Calculated properties

tetragonal Cs2MnCl5Br [I4mm], magnetic configuration: parallel
functional: BLYP
net spin moment: 0.33 μB per atom

cubic BeMg3S4 [P-43m]
functional: PBEsol
remark: without LO-TO splitting
highest Γ-point phonon frequency: 478 cm⁻¹

tetragonal Sn2FeTe2F2 [P-4m2]
functional: r2SCAN
net spin moment: 0.00 μB per atom

monoclinic BiO2 [C2/c], under biaxial strain of +3% in the (100) plane, other dimensions fixed
functional: r2SCAN
mean in-plane stress σ_∥ (positive = tensile): 5.924 GPa

orthorhombic Nb3Ir2PdZnIn2 [Amm2]
functional: MACE-MPA-0 (machine-learned potential)
atomic volume: 16.8 A^3/atom

Ti2AgAl3 [P63/mmc]
functional: EAM (force field)
remark: doubtful: it relaxed to a cell whose proportions differ from the given one's by over 8%
incompressibility: 80 GPa

tetragonal CaTaNO2 [P4mm]
functional: SevenNet-l3i5 (machine-learned potential)
lowest optical phonon frequency at Γ (imaginary shown as negative): 82.26 cm⁻¹

rhombohedral HfV2C2 [R-3m]
functional: MACE-MPA-0 (machine-learned potential)
atomic volume: 11.6 A^3/atom

Cd5STe4 [Imm2]
functional: PET-OMat-S+D3(BJ) (machine-learned potential)
atomic volume: 32.5 A^3/atom

triclinic C48H20Cl4 [P-1], under 2 GPa
functional: r2SCAN+D3(BJ)
lowest optical phonon frequency at Γ (imaginary shown as negative): 46.82 cm⁻¹

orthorhombic FePtO3 [Cmmm]
functional: PBEsol+SOC
net spin moment: 0.60 μB per atom

cubic Pd2CuSn [Fm-3m]
functional: LDA
theoretical band-gap energy: 0.00 eV

KMgBiI6 [P312]
functional: r2SCAN
theoretical lowest direct band-gap energy E_dir: 3.174 eV

Co2Ga3 [P-4c2], on the lattice of Co2Sn3
functional: PBEsol
remark: doubtful
spin polarisation near the Fermi level: -22.74 %
largest single-site spin moment (m_max): 0.298 μ_B

triclinic C8H26Al2N4 [P-1], under 4.5 GPa
functional: HSE06+D3
unit-cell parameter a: 5.627 Å
b lattice parameter: 6.345 Å
lattice parameter c: 8.103 Å
calculated density: 1.441 g/cm³
mean nearest-neighbour (NN) spacing: 1.174 Å
distance from hydrogen to the closest atom in its first coordination shell: 1.087 Å

orthorhombic TiCl2 [Fmm2], under biaxial strain of +1% in the (010) plane, other dimensions fixed
functional: LDA
theoretical lowest direct band-gap energy E_dir: 1.004 eV

cubic Mn2FeAs [F-43m]
functional: PBEsol
Poisson's ratio (Hill): 0.332
longitudinal sound velocity v_l (polycrystalline): 6.316 km s⁻¹
polycrystalline transverse sound velocity: 3.170 km s⁻¹
elastic Debye temperature θ_D: 473.2 K

orthorhombic BaFePtP2 [F222]
functional: PBEsol
net spin moment: 0.00 μB per atom

InAlCl6 [C2]
functional: PET-MAD-S 1.6+D3(BJ) (machine-learned potential)
incompressibility: 20 GPa

fct CoPt, magnetic configuration: parallel
functional: PBEsol
unit-cell parameter a: 2.657 Å
lattice parameter c: 3.658 Å
calculated density: 16.33 g/cm³
mean nearest-neighbour (NN) spacing: 2.622 Å
measured: CoPt (P4/mmm): a = 2.691, c = 3.684 Å (diffraction); CoPt (phase not stated): density 15.7 g/cm³ (X-ray density)

tetragonal Ag2CdSiO4 [I-4]
functional: PBEsol
heat of formation: -1.30 eV per atom

cubic BaCrF6 [Fm-3m], 120° spin spiral
functional: r2SCAN
atomic volume: 21.4 A^3/atom
measured: BaCrF6 (R-3m): volume 13.83 Å³/atom (diffraction)

rhombohedral SnSi8C [R3m]
functional: r2SCAN+SOC
atomic volume: 19.4 A^3/atom

cubic HfPdNiAl [F-43m]
functional: PBEsol
heat of formation: -0.70 eV per atom

trigonal GeS2 [P3_121]
functional: HSE06
atomic volume: 23.4 A^3/atom
measured: GeS2 (I-42d): volume 22.88 Å³/atom (diffraction)

IrNi4 [Immm]
functional: PBEsol
atomic volume: 11.2 A^3/atom

rhombohedral KGdO2 [R-3m]
functional: HSE06
largest single-site spin moment (m_max): 6.843 μ_B

orthorhombic Ni2Cu7 [Immm]
functional: PBEsol
heat of formation: 0.01 eV per atom

ScNbMnFe [F-43m]
functional: PBEsol
elastic Debye temperature θ_D: 428.5 K

C2F3N [P21/c], at 1.5 GPa
functional: rVV10
remark: doubtful
effective mass of electrons: 2.78 mₑ

orthorhombic Pd6AuCu2Sn3 [Pmmm], -2.25% biaxial strain parallel to (010)
functional: HSE06
atomic volume: 15.7 A^3/atom

orthorhombic TiMoAs2 [Pmc2_1]
functional: HSE06
DOS within ~0.2 eV of E_F: 0.276 states/eV per atom